With r2SCAN+rVV10, we obtain for the calcium lead tin selenide CaPb2SnSe4 (P2/m) a Vzz(Ca) of 0.24 ×10²¹ V/m², a calcium electric field gradient (EFG) asymmetry parameter of 0.07, a Ca NQCC (absolute value) of 0.241 MHz, a highest ν_NQR(Ca) of 0.052 MHz, a Vzz(Sn) of 0.63 ×10²¹ V/m² and a tin electric field gradient (EFG) asymmetry parameter of 0.14.
Calculations on Heusler Cu2TiIn with r2SCAN yield a stiffness coefficient c11 of 166 GPa, a stiffness coefficient c12 of 119 GPa and a stiffness coefficient c44 of 90.4 GPa.
Calculations on Ag3RhF8 (C222) with r2SCAN yield an atomic volume of 16.6 Å³ per atom.
With r2SCAN, we obtain for intermetallic Rh3IrZn (C2/m) a Fermi-level DOS projected onto Rh 4d orbitals (per eV per Rh atom) of 1.20, a Fermi-level DOS projected onto Ir 5d orbitals (per eV per Ir atom) of 0.89 and a Fermi-level DOS projected onto Zn 3d orbitals (per eV per Zn atom) of 0.024.
Calculations on the yttrium titanium iridium silicide Y2TiIr4Si3 (P-4m2) with r2SCAN yield an interband imaginary permittivity ε″ at 3 eV of 16 and an interband imaginary permittivity ε″ at 5 eV of 10.
With r2SCAN, we obtain for the titanium cobalt gallium boride Ti2Co5GaB2 (P4/mbm) an enthalpy of formation of -0.49 eV atom⁻¹.
Calculations on Zr3Ga7 (C2/m) with r2SCAN (remark: metallic, and in good metals electrons carry most of the heat) yield a K/μ of 1.73, a longitudinal wave speed cL of 5.12 km/s, a transverse speed of sound of 2.93 km/s, a mean acoustic wave velocity of 3.25 km/s, a ΘD of 373 K and a κph,min of 0.91 W/m·K.
Calculations on Sr2Ru2P2N (C2/m) with r2SCAN yield an atomic volume of 18.6 Å³ per atom.
With r2SCAN, we obtain for intermetallic Sr12Pd6In (Im-3) a DOS(EF) of 0.51 per eV per atom.
Calculations on the yttrium silicide Y5Si3 (I4/mcm) with r2SCAN yield an atomic volume of 24.3 Å³ per atom.
Calculations on the cesium dysprosium beryllium selenide CsDyBeSe3 (P21/m) with r2SCAN+rVV10 yield an atomic volume of 29.4 Å³ per atom.
With r2SCAN, we obtain for hcp samarium an atomic volume of 34.8 Å³ per atom. As measured, it has a volume of 33.79 Å³/atom (diffraction).
With r2SCAN, we obtain for the sodium thallium neptunium sulfide Na2TlNpS4 (P2/m) a nearest-neighbour Np–S distance of 2.55 Å, a nearest-neighbour Na–S distance of 2.84 Å and a nearest-neighbour Tl–S distance of 2.98 Å.
With r2SCAN+rVV10, we obtain for Y3SbSe (Pnma) a mean Bader charge on yttrium atoms of 1.28 e, a mean Bader charge on antimony atoms of -2.10 e and a mean Bader charge on selenium atoms of -1.74 e.
With r2SCAN+rVV10, we obtain for InSb3Te6 (P21/m) a bulk modulus K of 25 GPa.
With r2SCAN, we obtain for intermetallic CaPt2Zn2 (I4/mmm) an interband imaginary permittivity ε″ at 3 eV of 7.2 and an interband imaginary permittivity ε″ at 5 eV of 4.8.
Calculations on the sodium thallium fluoride NaTl2F7 (R-3m) with r2SCAN yield an atomic volume of 13.8 Å³ per atom.
With r2SCAN+rVV10, we obtain for Cs3Cd2Cl4F3 (Imm2) a me*[001] of 0.37 m0, an electron effective mass along [100] of 0.52 m0 and an effective electron mass in the b direction of 0.67 m0.
With r2SCAN, we obtain for the iron nickel germanide Fe5Ni6Ge (Immm) an enthalpy of formation of -0.12 eV atom⁻¹.
Calculations on SrTe3S6 (Cmc21) with r2SCAN with spin–orbit coupling yield a valence-band spin splitting of 38 meV and an energy separation of the spin-split conduction bands of 160 meV.
With r2SCAN, we obtain for the titanium vanadium carbide Ti2V3C4 (C2/m) a DOS(EF) of 0.42 per eV per atom.
With r2SCAN+rVV10, we obtain for Cs2OsCl2F4 (Fmmm) an electron effective mass along [100] of 9.2 m0 and an effective electron mass in the b direction of 35 m0.
Calculations on intermetallic LaYNi4In2 (Pmm2) with r2SCAN yield an unscreened free-carrier plasma energy ħω_p of 3.59 eV, a minimum Drude plasma frequency over polarization directions of 3.20 eV, a position of the lowest plasmon resonance of 12.23 eV, a localized surface plasmon resonance quality factor −ε1/ε2 at 633 nm of 0.12, a fraction of incident sunlight absorbed by an opaque specimen of 39 % and a fraction of daylight transmitted by a 10-nm-thick film of 25 %.
With r2SCAN, we obtain for intermetallic AgZn4Ga2 (P1) a worst-axis resistivity scaling figure of merit ρ0 × λ of 21.5 ×10⁻¹⁶ Ω m².